{"formula": "Ga3SiCN3", "sg": "Pm", "case": "neutral C vacancy, 32-atom cell", "xc": "DSH", "calculated widest gap near the Fermi level [eV]": 1.680, "calculated gap between filled and empty levels [eV]": 1.060, "net spin moment of the cell [μB]": 2, "largest spin moment on one atom [μB]": 0.100}
{"formula": "tetragonal Cu3Pd (100)", "sg": "No. 139", "case": "slab thickness = 9.2 Å", "xc": "DFT-r2SCAN", "density of states within about 0.2 eV of the Fermi level [states/eV per atom]": 0.277}
{"formula": "tetragonal PdRh3", "sg": "No. 139", "case": "neutral vacant Rh site (Va_{Rh}) (site 2 of 2), palladium-rich, 32 atoms/cell", "xc": "DFT-PBEsol", "remark": "doubtful", "formation energy [eV]": 1.77}
{"formula": "tetragonal CoCa2Si2O7", "sg": "No. 113", "xc": "LDA+U", "largest spin moment on one atom [μB]": 2.644, "experimental value": "ordered moment = 3.1 μB (for Co, give or take 0.2, at 2 K, by neutron diffraction, on a single crystal)"}
{"formula": "tetragonal Ga2AgLiS4", "sg": "No. 82", "xc": "optB88-vdW", "volume [Å³/atom]": 21.1}
{"formula": "orthorhombic AlRu4Ti3", "sg": "No. 47", "case": "Pt-on-Ru substitution (Pt_{Ru}) (next to 4 Al and 4 Ti), 1 of 16 replaced", "xc": "PET-OMat-S (machine-learned potential)", "substitution energy [eV]": -0.80}
{"formula": "rhombohedral SnPb2Mg2S5", "sg": "No. 160", "case": "neutral vacant Mg site (Va_{Mg}) (site 1 of 2), 30-atom cell, chemical potentials of the pure elements", "xc": "DFT-PBEsol", "formation energy [eV]": 3.06}
{"formula": "tetragonal ZnCoHfSc", "sg": "No. 99", "xc": "PET-OMat-S (machine-learned potential)", "remark": "without LO-TO splitting", "highest zone-center phonon [cm-1]": 230}
{"formula": "IrRhNi2Al4", "sg": "R-3m", "case": "(11-20) surface, 4.2 Å film", "xc": "MACE-MPA-0 (machine-learned potential)", "surface energy [J/m2]": 1.65}
{"formula": "tetragonal TlLi2I3", "sg": "No. 115", "xc": "DFT-HSE06", "remark": "doubtful", "hole mass (harmonic mean over directions) [m_e]": 0.900}
{"formula": "rhombohedral BeCs4P2 (10-10)", "sg": "No. 166", "case": "slab thickness = 5.2 Å", "xc": "DFT-PBEsol", "surface energy [J/m2]": 0.23}
{"formula": "Sc6FeRu8Sn3", "sg": "Cm", "case": "middle pair", "xc": "DFT-PBEsol", "density of states within about 0.4 eV of the Fermi level [states/eV per atom]": 0.783, "spin polarisation near the Fermi level [%]": -21.98, "net spin moment of the cell [μB]": 3.848, "largest spin moment on one atom [μB]": 1.901}
{"formula": "orthorhombic ordered Hf0.5Zr0.5PdGe", "sg": "No. 31", "xc": "DFT-r2SCAN", "volume [Å³/atom]": 16.9}
{"formula": "tetragonal ordered Ba2.5Ca0.5Mg2 (110)", "sg": "No. 123", "case": "slab thickness = 12.2 Å", "xc": "DFT-HSE06", "calculated band gap [eV]": 0.00}
{"formula": "orthorhombic Fr2TeS2", "sg": "No. 36", "xc": "TASK", "calculated smallest direct gap [eV]": 2.152}
{"formula": "monoclinic CoSrTeO5", "sg": "No. 15", "xc": "HISS", "largest spin moment on one atom [μB]": 2.624}